Computed values

At the DFT-PBEsol level, intermetallic TiCoNiGa [I-4m2, No. 119] (4 GPa) shows a density of states within about 0.2 eV of the Fermi level of 0.626 states/eV per atom and a mean Fermi velocity of 1.825 10⁵ m/s.
According to r2SCAN+SOC, Pt3Pd3Ge2Si [P-6, No. 174] has a density of states within about 0.2 eV of the Fermi level of 0.192 states/eV per atom.
At the DFT-r2SCAN level, intermetallic PdAl [P2_13, No. 198] (shear strain of +0.75% between the [110] and [001] directions) shows a density of states within about 0.2 eV of the Fermi level of 0.255 states/eV per atom, an energy relative to the unstrained cell of 0.180 meV/atom and a shear stress of 0.542 GPa.
At the DFT-HSE06 level, titanium niobium carbide (TiNbC2) [Pmm2, No. 25] (keeping the WNbC2 lattice) shows a density of states within about 0.2 eV of the Fermi level of 0.569 states/eV per atom and a mean Fermi velocity of 3.347 10⁵ m/s.
According to DFT-PBEsol, strontium palladium platinum oxide (SrPdPt2O6) [Cmmm, No. 65] has a density of states within about 0.2 eV of the Fermi level of 0.184 states/eV per atom.
At the DFT-PBEsol level, Sn2V2CGe3 [Pmm2, No. 25] shows a density of states within about 0.2 eV of the Fermi level of 0.696 states/eV per atom, a spin polarisation near the Fermi level of 4.08 % and a largest spin moment on one atom of 0.235 μB.
According to MS2, intermetallic TaNbWMo [F-43m, No. 216] has a density of states within about 0.2 eV of the Fermi level of 0.604 states/eV per atom and a mean Fermi velocity of 7.740 10⁵ m/s.
At the DFT-HSE06 level, 1T-PdSe2 [P-3m1] shows a density of states within about 0.2 eV of the Fermi level of 0.293 states/eV per atom and a mean Fermi velocity of 4.919 10⁵ m/s.
At the DFT-r2SCAN level, Sc3RuRh2Ga3 [P-62m] shows a density of states within about 0.2 eV of the Fermi level of 0.714 states/eV per atom.
According to SOGGA, niobium carbide (Nb3C2) [P4/mbm, No. 127] has a density of states within about 0.2 eV of the Fermi level of 0.428 states/eV per atom.
At the BLYP level, intermetallic Ta3Co2In3 [P-62m, No. 189] shows a density of states within about 0.2 eV of the Fermi level of 0.543 states/eV per atom, a spin polarisation near the Fermi level of -18.27 % and a largest spin moment on one atom of 0.734 μB.
According to r2SCAN+SOC, barium strontium platinum germanide (BaSrPt2Ge6) [Amm2, No. 38] (-1% uniaxial strain parallel to [001]) has a density of states within about 0.2 eV of the Fermi level of 0.309 states/eV per atom, an energy relative to the unstrained cell of 0.719 meV/atom and a uniaxial stress, positive in tension of -1.111 GPa.
According to optB86b-vdW, tantalum sulfide (TaS2) [R-3m, No. 166] has a density of states within about 0.2 eV of the Fermi level of 0.502 states/eV per atom and a mean Fermi velocity of 5.204 10⁵ m/s.
According to BLYP, platinum selenide (Pt3Se2) [R32, No. 155] has a density of states within about 0.2 eV of the Fermi level of 0.378 states/eV per atom.
According to HSEsol, intermetallic Ta2Cr3Mn [R-3m, No. 166] (keeping the Ta2V3Mn lattice) has a density of states within about 0.2 eV of the Fermi level of 0.923 states/eV per atom.
At the AM05 level, intermetallic Zr2VZn [P4/mmm, No. 123] shows a density of states within about 0.2 eV of the Fermi level of 1.400 states/eV per atom and a mean Fermi velocity of 2.623 10⁵ m/s.
According to DFT-PBEsol, intermetallic Hf2Ti2Al3 [P6/mmm, No. 191] has a density of states within about 0.2 eV of the Fermi level of 0.542 states/eV per atom, a shear modulus (Hill average) of 87.07 GPa, a Young's modulus (Hill average) of 209.7 GPa, an elastic constant C11 of 267.2 GPa, an elastic constant C12 of 45.41 GPa and an elastic constant C13 of 54.94 GPa.
At the OFR2 level, intermetallic PdPt2Al3 [P4/mmm, No. 123] (keeping the PdNi2Al3 lattice) shows a density of states within about 0.2 eV of the Fermi level of 0.296 states/eV per atom.
At the DFT-PBEsol level, intermetallic TaNi [P4/nmm, No. 129] ((001)-plane biaxial strain: +1.5%) shows a density of states within about 0.2 eV of the Fermi level of 0.561 states/eV per atom, a mean Fermi velocity of 4.318 10⁵ m/s, an energy relative to the unstrained cell of 6.075 meV/atom and a mean in-plane stress, positive in tension of 4.549 GPa.
In experiments on unstrained Ti (P63/mmc), the plasma energy is 2.52 eV (Drude fit by eye to infrared optical constants). According to DFT-r2SCAN, α-Ti (-0.8% uniaxial strain parallel to [1-100]) has a density of states within about 0.2 eV of the Fermi level of 0.935 states/eV per atom, a mean Fermi velocity of 3.095 10⁵ m/s, a Drude plasma energy (mean over directions) of 3.898 eV, a resistivity times mean free path, ρλ (mean over directions) of 12.11 10⁻¹⁶ Ω m², an energy relative to the unstrained cell of 0.548 meV/atom and a uniaxial stress, positive in tension of -1.175 GPa.
According to r2SCAN+D3(BJ), intermetallic Cu2AgSn2 [P-3m1, No. 164] (remark: doubtful) has a density of states within about 0.2 eV of the Fermi level of 0.375 states/eV per atom.
According to PBEsol+SOC, intermetallic CoCu2 [C2/m, No. 12] has a density of states within about 0.2 eV of the Fermi level of 1.002 states/eV per atom, a largest spin moment on one atom of 1.539 μB and a largest orbital moment on one atom, in size of 0.100 μB.
According to r2SCAN+D3(BJ), zirconium titanium telluride (Zr3Ti3Te4) [Amm2, No. 38] (+2% [100] uniaxial strain, lateral dimensions fixed) (remark: doubtful) has a density of states within about 0.2 eV of the Fermi level of 0.467 states/eV per atom.
According to AM05, rubidium tantalum fluoride (RbTaF3) [Pm-3m, No. 221] ((001)-plane biaxial strain: -0.75%) has a density of states within about 0.2 eV of the Fermi level of 1.095 states/eV per atom.